| Formula | Space group | System | Method | Remark | Volume [Å³ per atom] | expt. |
|---|---|---|---|---|---|---|
| Al2HfN2 | R-3m | - | rVV10 | - | 11.7 | - |
| Mg6SO3Se2 | P1 | +1% biaxial strain in the (100) plane | r²SCAN+rVV10 | - | 17.4 | - |
| NiCoScHf | Amm2 | - | GGA-PBEsol | - | 15.5 | - |
| In2Rb3I5 | C2/m | - | GGA-PBEsol | - | 44.8 | - |
| Sc2CaSrP2O2 | Pm | - | SG4 | - | 22.0 | - |
| D022 Ni3V | - | -1.5% biaxial strain in the (001) plane | r²SCAN+rVV10 | - | 10.6 | unstrained Ni3V (I4/mmm): volume = 11.14 Å³/atom (diffraction) |
| Mn4Mg4Si3Ge | I4mm | - | HSE06 hybrid DFT | not the ground state; doubtful | 18.2 | - |
| antiperovskite Sr3SnO | Pm-3m | - | PBEsol+D3(BJ) | - | 25.5 | - |
| Nb4Ta3 | I4/mmm | -0.75% biaxial strain in the (110) plane | PET-OMat-S (machine-learned potential) | - | 18.2 | - |
| Zr3Y3Sb5As | Cm | - | r2SCAN meta-GGA | - | 26.3 | - |
| SnPd2Au | P3m1 | - | PET-OMat-S (machine-learned potential) | - | 18.6 | - |
| Zn2Cu2SrBa | P-3m1 | - | WC | - | 23.8 | - |
| MgC2 | P42/mnm | -0.5% biaxial strain in the (001) plane | PET-OMat-S (machine-learned potential) | - | 12.9 | - |
| ZrAgPdAl | F-43m | - | GGA-PBEsol | - | 16.9 | - |
| WMo5Nb4Ta2 | Cm | - | HSEsol | - | 16.2 | - |
| SnCdCs2I6 | Fm-3m | - | WC | - | 44.2 | - |